Simulation summary

Task: estimate the Boltzmann equation in r2SCAN result for R-Nb2O5.
Answer: share of the lattice thermal conductivity that is tunnelling between modes at 300 K by the Boltzmann equation in r2SCAN 3.92 %, ratio of the lattice thermal conductivity in r2SCAN at 300 K in the best direction to that in the worst 1.52, lattice thermal conductivity in r2SCAN at 300 K in the worst direction 6.99 W/(m K), mean width of the phonons, as a share of their frequency, in r2SCAN at 300 K 2.6 % and mean lattice thermal conductivity at 300 K by the Boltzmann equation in r2SCAN 9.37 W/(m K)
In the lab, Nb2O5 (amorphous) shows a thermal conductivity of 1 W/(m K) (film, 298 K, before heating, picosecond thermoreflectance).

Task: estimate the Boltzmann equation in r2SCAN+D4 result for SiAsS (P-1).
Answer: share of the lattice thermal conductivity that is tunnelling between modes at 300 K by the Boltzmann equation in r2SCAN 0.66 %, mean lattice thermal conductivity at 300 K by the Boltzmann equation in r2SCAN 9.32 W/(m K), mean width of the phonons, as a share of their frequency, in r2SCAN with dispersion forces at 300 K 0.9 %, lattice thermal conductivity in its worst direction at 300 K by the Boltzmann equation in r2SCAN 1.29 W/(m K) and ratio of the lattice thermal conductivity in r2SCAN with dispersion forces at 300 K in the best direction to that in the worst 15.1

Task: estimate the Boltzmann equation in r2SCAN result for X1-Er2SiO5.
Answer: share of the lattice thermal conductivity that is tunnelling between modes at 300 K by the Boltzmann equation in r2SCAN 16.99 %, ratio of the best direction's lattice thermal conductivity to the worst's at 300 K by the Boltzmann equation in r2SCAN 1.75, lattice thermal conductivity in its worst direction at 300 K by the Boltzmann equation in r2SCAN 1.85 W/(m K), mean width of the phonons, as a share of their frequency, at 300 K by the Boltzmann equation in r2SCAN 2.43 % and mean lattice thermal conductivity in r2SCAN at 300 K 2.71 W/(m K)
Experimentally, Er2SiO5 (C2/c) has a thermal conductivity of 1.3 W/(m K) (polycrystal, 295 K, hot disk).

Task: estimate the Boltzmann equation in r2SCAN result for Tb2MgTiO6 (P21/c).
Answer: share of the lattice thermal conductivity that is tunnelling between modes at 300 K by the Boltzmann equation in r2SCAN 9.18 %, ratio of the best direction's lattice thermal conductivity to the worst's at 300 K by the Boltzmann equation in r2SCAN 1.12, lattice thermal conductivity in its worst direction at 300 K by the Boltzmann equation in r2SCAN 5.01 W/(m K), mean width of the phonons, as a share of their frequency, at 300 K by the Boltzmann equation in r2SCAN 2.46 % and mean lattice thermal conductivity in r2SCAN at 300 K 5.32 W/(m K)

Q: What does Boltzmann equation in r2SCAN give for Ba3(AsO4)2 (R-3m)?
A: The share of the lattice thermal conductivity that is tunnelling between modes at 300 K by the Boltzmann equation in r2SCAN is 19.00 %, the ratio of the best direction's lattice thermal conductivity to the worst's at 300 K by the Boltzmann equation in r2SCAN is 1.23, the lattice thermal conductivity in its worst direction at 300 K by the Boltzmann equation in r2SCAN is 1.34 W/(m K), the mean width of the phonons, as a share of their frequency, at 300 K by the Boltzmann equation in r2SCAN is 4.20 % and the mean lattice thermal conductivity at 300 K by the Boltzmann equation in r2SCAN is 1.44 W/(m K).

Q: What does Boltzmann equation in r2SCAN give for PbAuO2 (P-1)?
A: The share of the lattice thermal conductivity that is tunnelling between modes at 300 K by the Boltzmann equation in r2SCAN is 5.08 %, the ratio of the best direction's lattice thermal conductivity to the worst's at 300 K by the Boltzmann equation in r2SCAN is 2.11, the lattice thermal conductivity in its worst direction at 300 K by the Boltzmann equation in r2SCAN is 1.76 W/(m K), the mean width of the phonons, as a share of their frequency, at 300 K by the Boltzmann equation in r2SCAN is 2.93 % and the mean lattice thermal conductivity in r2SCAN at 300 K is 2.72 W/(m K).

Q: What does Boltzmann equation in r2SCAN give for Zn3BeO4 (I-42m)?
A: The share of the lattice thermal conductivity that is tunnelling between modes at 300 K by the Boltzmann equation in r2SCAN is 1.00 %, the ratio of the best direction's lattice thermal conductivity to the worst's at 300 K by the Boltzmann equation in r2SCAN is 1.10, the lattice thermal conductivity in its worst direction at 300 K by the Boltzmann equation in r2SCAN is 21.67 W/(m K), the mean width of the phonons, as a share of their frequency, at 300 K by the Boltzmann equation in r2SCAN is 0.90 %, the mean lattice thermal conductivity at 300 K by the Boltzmann equation in r2SCAN is 23.09 W/(m K) and the mean lattice thermal conductivity in r2SCAN at 300 K in grains of 20 nm is 5.4 W/(m K).

Q: What does Boltzmann equation in r2SCAN give for ordered Ga1.5Al0.5O3 (P-1)?
A: The share of the lattice thermal conductivity that is tunnelling between modes at 300 K by the Boltzmann equation in r2SCAN is 2.79 %, the ratio of the best direction's lattice thermal conductivity to the worst's at 300 K by the Boltzmann equation in r2SCAN is 1.32, the lattice thermal conductivity in its worst direction at 300 K by the Boltzmann equation in r2SCAN is 13.25 W/(m K), the mean width of the phonons, as a share of their frequency, at 300 K by the Boltzmann equation in r2SCAN is 1.12 % and the mean lattice thermal conductivity in r2SCAN at 300 K is 15.72 W/(m K).

Task: estimate the Boltzmann equation in r2SCAN result for ordered Hf0.75Zr0.25O2 (I-42m).
Answer: share of the lattice thermal conductivity that is tunnelling between modes at 300 K by the Boltzmann equation in r2SCAN 25.79 %, ratio of the best direction's lattice thermal conductivity to the worst's at 300 K by the Boltzmann equation in r2SCAN 1.12, lattice thermal conductivity in its worst direction at 300 K by the Boltzmann equation in r2SCAN 2.92 W/(m K), mean width of the phonons, as a share of their frequency, at 300 K by the Boltzmann equation in r2SCAN 7.29 %, mean lattice thermal conductivity at 300 K by the Boltzmann equation in r2SCAN 3.15 W/(m K) and mean lattice thermal conductivity in r2SCAN at 300 K in grains of 20 nm 2.82 W/(m K)

Task: estimate the Boltzmann equation in r2SCAN result for Cu2ZnSiTe2S2 (C2).
Answer: share of the lattice thermal conductivity that is tunnelling between modes at 300 K by the Boltzmann equation in r2SCAN 1.32 %, ratio of the lattice thermal conductivity in r2SCAN at 300 K in the best direction to that in the worst 1.05, lattice thermal conductivity in r2SCAN at 300 K in the worst direction 5.79 W/(m K), mean width of the phonons, as a share of their frequency, in r2SCAN at 300 K 2.4 % and mean lattice thermal conductivity at 300 K by the Boltzmann equation in r2SCAN 5.93 W/(m K)

Q: What does Boltzmann equation in r2SCAN give for K2PdC2 (P-3m1)?
A: The share of the lattice thermal conductivity that is tunnelling between modes at 300 K by the Boltzmann equation in r2SCAN is 4.00 %, the ratio of the best direction's lattice thermal conductivity to the worst's at 300 K by the Boltzmann equation in r2SCAN is 7.39, the lattice thermal conductivity in its worst direction at 300 K by the Boltzmann equation in r2SCAN is 2.10 W/(m K), the mean width of the phonons, as a share of their frequency, in r2SCAN at 300 K is 3.3 % and the mean lattice thermal conductivity in r2SCAN at 300 K is 6.57 W/(m K).

Task: estimate the Boltzmann equation in r2SCAN+rVV10 result for MgCdZn2S4 (I-42m).
Answer: share of the lattice thermal conductivity that is tunnelling between modes at 300 K by the Boltzmann equation in r2SCAN 1.08 %, ratio of the best direction's lattice thermal conductivity to the worst's at 300 K by the Boltzmann equation in r2SCAN 1.17, lattice thermal conductivity in r2SCAN with dispersion forces at 300 K in the worst direction 9.66 W/(m K), mean width of the phonons, as a share of their frequency, at 300 K by the Boltzmann equation in r2SCAN 1.31 % and mean lattice thermal conductivity at 300 K by the Boltzmann equation in r2SCAN 10.76 W/(m K)

Q: What does Boltzmann equation in r2SCAN+rVV10 give for PbGeSe2 (Pm)?
A: The share of the lattice thermal conductivity that is tunnelling between modes at 300 K by the Boltzmann equation in r2SCAN is 7.29 %, the ratio of the best direction's lattice thermal conductivity to the worst's at 300 K by the Boltzmann equation in r2SCAN is 1.95, the lattice thermal conductivity in its worst direction at 300 K by the Boltzmann equation in r2SCAN is 1.11 W/(m K), the mean width of the phonons, as a share of their frequency, at 300 K by the Boltzmann equation in r2SCAN is 4.76 % and the mean lattice thermal conductivity in r2SCAN with dispersion forces at 300 K is 1.6 W/(m K).

Q: What does Boltzmann equation in r2SCAN give for Li8GeO6 (P63cm)?
A: The share of the lattice thermal conductivity that is tunnelling between modes at 300 K by the Boltzmann equation in r2SCAN is 11.00 %, the ratio of the best direction's lattice thermal conductivity to the worst's at 300 K by the Boltzmann equation in r2SCAN is 1.06, the lattice thermal conductivity in its worst direction at 300 K by the Boltzmann equation in r2SCAN is 7.23 W/(m K), the mean width of the phonons, as a share of their frequency, at 300 K by the Boltzmann equation in r2SCAN is 2.30 % and the mean lattice thermal conductivity in r2SCAN at 300 K is 7.5 W/(m K).

Task: estimate the Boltzmann equation in r2SCAN result for BiWSbO6 (C2).
Answer: share of the lattice thermal conductivity that is tunnelling between modes at 300 K by the Boltzmann equation in r2SCAN 17.64 %, ratio of the best direction's lattice thermal conductivity to the worst's at 300 K by the Boltzmann equation in r2SCAN 2.34, lattice thermal conductivity in its worst direction at 300 K by the Boltzmann equation in r2SCAN 1.59 W/(m K), mean width of the phonons, as a share of their frequency, at 300 K by the Boltzmann equation in r2SCAN 2.84 % and mean lattice thermal conductivity at 300 K by the Boltzmann equation in r2SCAN 2.77 W/(m K)

Q: What does Boltzmann equation in r2SCAN give for YSbO4 (P-1)?
A: The share of the lattice thermal conductivity that is tunnelling between modes at 300 K by the Boltzmann equation in r2SCAN is 7.72 %, the ratio of the best direction's lattice thermal conductivity to the worst's at 300 K by the Boltzmann equation in r2SCAN is 1.49, the lattice thermal conductivity in its worst direction at 300 K by the Boltzmann equation in r2SCAN is 4.34 W/(m K), the mean width of the phonons, as a share of their frequency, at 300 K by the Boltzmann equation in r2SCAN is 1.49 % and the mean lattice thermal conductivity in r2SCAN at 300 K is 5.61 W/(m K).

Task: estimate the Boltzmann equation in r2SCAN+rVV10 result for Ca2In2Te5 (P-3m1).
Answer: share of the lattice thermal conductivity that is tunnelling between modes at 300 K by the Boltzmann equation in r2SCAN 2.25 %, ratio of the best direction's lattice thermal conductivity to the worst's at 300 K by the Boltzmann equation in r2SCAN 4.56, lattice thermal conductivity in its worst direction at 300 K by the Boltzmann equation in r2SCAN 0.91 W/(m K), mean width of the phonons, as a share of their frequency, at 300 K by the Boltzmann equation in r2SCAN 1.48 % and mean lattice thermal conductivity in r2SCAN (with dispersion forces for layers and chains) at 300 K 3.07 W/(m K)

Q: What does Boltzmann equation in r2SCAN give for ordered AgAlTe0.5S1.5 (C2)?
A: The share of the lattice thermal conductivity that is tunnelling between modes at 300 K by the Boltzmann equation in r2SCAN is 17.70 %, the ratio of the best direction's lattice thermal conductivity to the worst's at 300 K by the Boltzmann equation in r2SCAN is 1.19, the lattice thermal conductivity in its worst direction at 300 K by the Boltzmann equation in r2SCAN is 0.72 W/(m K), the mean width of the phonons, as a share of their frequency, in r2SCAN at 300 K is 4.7 % and the mean lattice thermal conductivity in r2SCAN at 300 K is 0.775 W/(m K).

Q: What does Boltzmann equation in r2SCAN give for HgIn4P4S (R3m)?
A: The share of the lattice thermal conductivity that is tunnelling between modes at 300 K by the Boltzmann equation in r2SCAN is 1.41 %, the ratio of the best direction's lattice thermal conductivity to the worst's at 300 K by the Boltzmann equation in r2SCAN is 3.89, the lattice thermal conductivity in its worst direction at 300 K by the Boltzmann equation in r2SCAN is 1.54 W/(m K), the mean width of the phonons, as a share of their frequency, at 300 K by the Boltzmann equation in r2SCAN is 1.88 %, the mean lattice thermal conductivity at 300 K by the Boltzmann equation in r2SCAN is 4.50 W/(m K) and the mean lattice thermal conductivity in r2SCAN at 300 K in grains of 20 nm is 1.96 W/(m K).

Q: What does Boltzmann equation in r2SCAN give for Ca3CdS4 (P-43m)?
A: The share of the lattice thermal conductivity that is tunnelling between modes at 300 K by the Boltzmann equation in r2SCAN is 4.52 %, the ratio of the best direction's lattice thermal conductivity to the worst's at 300 K by the Boltzmann equation in r2SCAN is 1.00, the lattice thermal conductivity in its worst direction at 300 K by the Boltzmann equation in r2SCAN is 5.50 W/(m K), the mean width of the phonons, as a share of their frequency, at 300 K by the Boltzmann equation in r2SCAN is 1.61 % and the mean lattice thermal conductivity in r2SCAN at 300 K is 5.5 W/(m K).

Task: estimate the Boltzmann equation in r2SCAN result for LiTaSiO5 (P21/c).
Answer: share of the lattice thermal conductivity that is tunnelling between modes at 300 K by the Boltzmann equation in r2SCAN 7.87 %, ratio of the best direction's lattice thermal conductivity to the worst's at 300 K by the Boltzmann equation in r2SCAN 2.08, lattice thermal conductivity in r2SCAN at 300 K in the worst direction 4.61 W/(m K), mean width of the phonons, as a share of their frequency, at 300 K by the Boltzmann equation in r2SCAN 2.81 % and mean lattice thermal conductivity at 300 K by the Boltzmann equation in r2SCAN 7.51 W/(m K)

Task: estimate the Boltzmann equation in r2SCAN result for chalcopyrite CdSiAs2.
Answer: share of the lattice thermal conductivity that is tunnelling between modes at 300 K by the Boltzmann equation in r2SCAN 1.53 %, ratio of the best direction's lattice thermal conductivity to the worst's at 300 K by the Boltzmann equation in r2SCAN 1.12, lattice thermal conductivity in its worst direction at 300 K by the Boltzmann equation in r2SCAN 7.08 W/(m K), mean width of the phonons, as a share of their frequency, at 300 K by the Boltzmann equation in r2SCAN 0.99 % and mean lattice thermal conductivity at 300 K by the Boltzmann equation in r2SCAN 7.65 W/(m K)

Q: What does Boltzmann equation in r2SCAN give for Zn3InGaO6 (R3m)?
A: The share of the lattice thermal conductivity that is tunnelling between modes at 300 K by the Boltzmann equation in r2SCAN is 1.02 %, the ratio of the best direction's lattice thermal conductivity to the worst's at 300 K by the Boltzmann equation in r2SCAN is 1.95, the lattice thermal conductivity in its worst direction at 300 K by the Boltzmann equation in r2SCAN is 14.24 W/(m K), the mean width of the phonons, as a share of their frequency, at 300 K by the Boltzmann equation in r2SCAN is 1.22 % and the mean lattice thermal conductivity in r2SCAN at 300 K is 23.26 W/(m K).

Task: estimate the Boltzmann equation in r2SCAN result for luzonite Ga0.75Al0.25As.
Answer: share of the lattice thermal conductivity that is tunnelling between modes at 300 K by the Boltzmann equation in r2SCAN 0.74 %, ratio of the best direction's lattice thermal conductivity to the worst's at 300 K by the Boltzmann equation in r2SCAN 1.00, lattice thermal conductivity in its worst direction at 300 K by the Boltzmann equation in r2SCAN 35.59 W/(m K), mean width of the phonons, as a share of their frequency, at 300 K by the Boltzmann equation in r2SCAN 0.36 % and mean lattice thermal conductivity in r2SCAN at 300 K 35.59 W/(m K)

Q: What does Boltzmann equation in r2SCAN+rVV10 give for SbS2 (C2/m)?
A: The share of the lattice thermal conductivity that is tunnelling between modes at 300 K by the Boltzmann equation in r2SCAN is 16.26 %, the mean width of the phonons, as a share of their frequency, at 300 K by the Boltzmann equation in r2SCAN is 6.67 % and the mean lattice thermal conductivity in r2SCAN with dispersion forces at 300 K is 1.78 W/(m K).

Q: What does Boltzmann equation in r2SCAN+rVV10 give for Sr3Al2P4 (C2/c)?
A: The share of the lattice thermal conductivity that is tunnelling between modes at 300 K by the Boltzmann equation in r2SCAN is 6.30 %, the ratio of the best direction's lattice thermal conductivity to the worst's at 300 K by the Boltzmann equation in r2SCAN is 1.25, the lattice thermal conductivity in its worst direction at 300 K by the Boltzmann equation in r2SCAN is 2.41 W/(m K), the mean width of the phonons, as a share of their frequency, at 300 K by the Boltzmann equation in r2SCAN is 1.57 % and the mean lattice thermal conductivity at 300 K by the Boltzmann equation in r2SCAN is 2.80 W/(m K).

Task: estimate the Boltzmann equation in r2SCAN result for Y4Al4O11 (P1).
Answer: share of the lattice thermal conductivity that is tunnelling between modes at 300 K by the Boltzmann equation in r2SCAN 7.34 %, ratio of the best direction's lattice thermal conductivity to the worst's at 300 K by the Boltzmann equation in r2SCAN 1.41, lattice thermal conductivity in its worst direction at 300 K by the Boltzmann equation in r2SCAN 7.39 W/(m K), mean width of the phonons, as a share of their frequency, at 300 K by the Boltzmann equation in r2SCAN 1.70 % and mean lattice thermal conductivity at 300 K by the Boltzmann equation in r2SCAN 9.09 W/(m K)

Q: What does Boltzmann equation in r2SCAN give for stannite CuZn2GaSe4 (I-42m)?
A: The share of the lattice thermal conductivity that is tunnelling between modes at 300 K by the Boltzmann equation in r2SCAN is 2.00 %, the ratio of the best direction's lattice thermal conductivity to the worst's at 300 K by the Boltzmann equation in r2SCAN is 1.08, the lattice thermal conductivity in its worst direction at 300 K by the Boltzmann equation in r2SCAN is 9.17 W/(m K), the mean width of the phonons, as a share of their frequency, at 300 K by the Boltzmann equation in r2SCAN is 1.40 % and the mean lattice thermal conductivity in r2SCAN at 300 K is 9.4 W/(m K).

Q: What does Boltzmann equation in r2SCAN give for Mg4ZnSe5 (R3m)?
A: The share of the lattice thermal conductivity that is tunnelling between modes at 300 K by the Boltzmann equation in r2SCAN is 0.93 %, the ratio of the best direction's lattice thermal conductivity to the worst's at 300 K by the Boltzmann equation in r2SCAN is 1.41, the lattice thermal conductivity in its worst direction at 300 K by the Boltzmann equation in r2SCAN is 10.90 W/(m K) and the mean width of the phonons, as a share of their frequency, at 300 K by the Boltzmann equation in r2SCAN is 0.80 %.

Task: estimate the Boltzmann equation in r2SCAN result for LiNbO3-type ZnTiO3 (R3c).
Answer: share of the lattice thermal conductivity that is tunnelling between modes at 300 K by the Boltzmann equation in r2SCAN 11.20 %, ratio of the best direction's lattice thermal conductivity to the worst's at 300 K by the Boltzmann equation in r2SCAN 1.10, lattice thermal conductivity in its worst direction at 300 K by the Boltzmann equation in r2SCAN 5.12 W/(m K), mean width of the phonons, as a share of their frequency, at 300 K by the Boltzmann equation in r2SCAN 3.35 % and mean lattice thermal conductivity in r2SCAN at 300 K 5.29 W/(m K)

Task: estimate the Boltzmann equation in r2SCAN result for TiW2O8 (C2/c).
Answer: share of the lattice thermal conductivity that is tunnelling between modes at 300 K by the Boltzmann equation in r2SCAN 26.97 %, ratio of the best direction's lattice thermal conductivity to the worst's at 300 K by the Boltzmann equation in r2SCAN 1.10, lattice thermal conductivity in its worst direction at 300 K by the Boltzmann equation in r2SCAN 2.43 W/(m K), mean width of the phonons, as a share of their frequency, at 300 K by the Boltzmann equation in r2SCAN 3.24 % and mean lattice thermal conductivity in r2SCAN at 300 K 2.59 W/(m K)

Q: What does Boltzmann equation in r2SCAN give for RbTbTe2 (R-3m)?
A: The share of the lattice thermal conductivity that is tunnelling between modes at 300 K by the Boltzmann equation in r2SCAN is 2.83 %, the ratio of the best direction's lattice thermal conductivity to the worst's at 300 K by the Boltzmann equation in r2SCAN is 1.65, the lattice thermal conductivity in its worst direction at 300 K by the Boltzmann equation in r2SCAN is 1.62 W/(m K), the mean width of the phonons, as a share of their frequency, at 300 K by the Boltzmann equation in r2SCAN is 1.44 % and the mean lattice thermal conductivity in r2SCAN at 300 K is 2.3 W/(m K).